Calculated properties

At the r²SCAN level, indium monoantimonide (InSb) in I4$_{1}$/amd shows a density of states within about 0.2 eV of the Fermi level of 0.501 states/eV per atom, a Drude plasma energy (mean over directions) of 9.043 eV, a Drude plasma energy (in the basal plane) of 9.041 eV, a Drude plasma energy (along c) of 9.048 eV, a resistivity times mean free path, ρλ (mean over directions) of 8.115 10⁻¹⁶ Ω m² and a resistivity times mean free path, ρλ (in the basal plane) of 8.062 10⁻¹⁶ Ω m².
According to r²SCAN, Tl$_{2}$Li$_{3}$I$_{5}$ in C2/m has a volume of 34.6 Å³ per atom.
At the PBEsol level, SrCuBiTe$_{3}$ in P2$_{1}$/m shows a volume of 30.8 Å³ per atom.
At the PBEsol level, CaSnTe$_{2}$ in R$\bar{3}$m shows an energy of formation of -0.92 eV per atom.
At the vdW-DF3-opt1 level, Ag$_{4}$SiGeSeS$_{5}$ in Cm (remark: doubtful: it includes the strain energy of another functional's geometry) shows an energy of mixing from Ag4SiGeSe6 and Ag4SiGeS6 in the Cm structure of -4.963 meV/atom.
According to HSE06, TiCrMo in Imma has a volume of 14.8 Å³ per atom.
According to r²SCAN, Nb$_{3}$TiMo$_{4}$ in P4/mmm has a density of 8.967 g/cm³, a mean distance to the nearest neighbour of 2.772 Å, a lattice constant a of 3.208 Å, a lattice constant c of 12.78 Å and a mean distance from the Ti site to its 8 nearest neighbours of 2.765 Å.
At the LAK level, Pt$_{7}$Cu in Fm$\bar{3}$m shows a volume of 15.6 Å³ per atom. Measurements on it find a volume of 14.77 Å³/atom (diffraction).
At the PET-OMat-S (machine-learned potential) level, Pd6InSn in Fm-3m shows a lowest optical phonon at the zone centre (negative if imaginary) of 43.88 cm⁻¹.
At the r²SCAN level, boron monoarsenide (BAs) in P6$_{3}$/mmc shows an energy of formation of 1.04 eV per atom.
According to PBEsol, calcium dibromide (CaBr$_{2}$) in Fm$\bar{3}$m has a mean electronic relative permittivity of 3.722, a long-wavelength refractive index (mean over directions) of 1.929 and a birefringence (extraordinary less ordinary index) of 0.000.
At the r²SCAN level, SnHfO$_{3}$ in P2$_{1}$/m (in the PbHfO$_{3}$ lattice) shows a mean distance to the nearest neighbour of 2.129 Å and a mean distance from the Sn site to its 4 nearest neighbours of 2.272 Å.